Crystal  Space group  Case  Method  Result  experimental value
tetragonal AgW4 (1 1 0)  I4/mmm  d_slab = 9.1 Å  LDA  work function Φ 4.91 eV  -
trigonal B2AlP2As (11-20)  P3m1  d_slab = 3.5 Å  HSE06  electron affinity (EA) 3.82 eV  -
orthorhombic Al2GaAs3 (1 0 0)  Imm2  d_slab = 6.1 Å  HSE06@PBE  ionization potential 5.66 eV  -
NbNi3  Pmmn  -  MACE-MPA-0 (machine-learned potential)  atomic volume 12.5 Å³/atom  volume = 12.32 Å³/atom (diffraction)